Computed values

AgMg2GaTe4 (space group Pmn21, orthorhombic) was studied in r2SCAN, where its crystallographic density D_x equals 4.73 g/cm^3, its signed distance to the hull of all other phases (positive above) equals 15 meV atom⁻¹ and its energy of cohesion equals 2.96 eV/atom.
In the lab, SrPbO3 (Pnma) shows a band gap of 1.76 eV (optical). SrPbO3 (space group Imma, orthorhombic) was studied in HSE06, where its calculated E_g equals 1.12 eV.
Experimentally, IrO2 (P42/mnm) has a formation enthalpy of -0.83 eV/atom (298 K). rutile IrO2 was studied in r2SCAN, where its formation energy per atom equals -0.96 eV/atom.
Within r2SCAN, a (20-25) slab of μ-Mo6Fe7 is found to have a surface energy σ of 2.75 J/m2.
Cs2GeI4 (space group I4/mmm, tetragonal) was studied in r2SCAN+rVV10, where its shear modulus μ equals 6 GPa and its Young's modulus of elasticity equals 16 GPa.
HfCoGe2 (space group Pbam, orthorhombic) was studied in r2SCAN, where its formation energy per atom equals -0.44 eV/atom.
Within r2SCAN, a (11-1) slab of La8Sc7VO24 (space group P-1, triclinic) is found to have a surface energy σ of 1.32 J/m2.
Within r2SCAN+U, a (01-1) slab of pyroxmangite (MnSiO3) (space group P-1, triclinic) is found to have a surface energy σ of 0.73 J/m2.
K2CdO2 (space group Pbcn, orthorhombic) was studied in HSE06, where its calculated E_g equals 2.73 eV.
Within r2SCANh, CdIn2GeN4 (space group I-42m, tetragonal) is found to have a formation energy per atom of -0.09 eV/atom.
VZnAl2 (space group I4/mmm, tetragonal) was studied in r2SCAN, where its magnetization M equals 0.00 μB per atom.
HfNbB2 (space group Amm2) was studied in r2SCAN, where its elongation of the Wulff polyhedron equals 1.03, its flatness of the Wulff construction equals 1.1, its fractional area of the dominant set of symmetry-equivalent faces on the Wulff polyhedron equals 36 %, its Wulff-averaged surface energy equals 2.96 J/m2, its ΔE_f (5 nm particle) equals -0.540 eV/atom and its particle sphericity from the Wulff construction equals 0.95.
BiSb3O4Br4 (space group Amm2, orthorhombic) was studied in HSE06, where its calculated E_g equals 2.41 eV.
Y3MnAu5 (space group R-3, rhombohedral) was studied in r2SCAN, where its formation energy per atom equals -0.82 eV/atom.
A (11-22) slab of Ti3O (space group P-31c, trigonal) was studied in r2SCAN, where its energy of adsorption of CO (r²SCAN meta-GGA) equals -3.727 eV.
Ca6ZrO8 (space group Fm-3m) was studied in HSE06, where its calculated minimum direct band gap equals 5.78 eV, its calculated energy gap including spin-orbit interaction equals 5.75 eV, its crystallographic density D_x equals 3.51 g/cm^3 and its signed distance to the hull of all other phases (positive above) equals 6 meV atom⁻¹.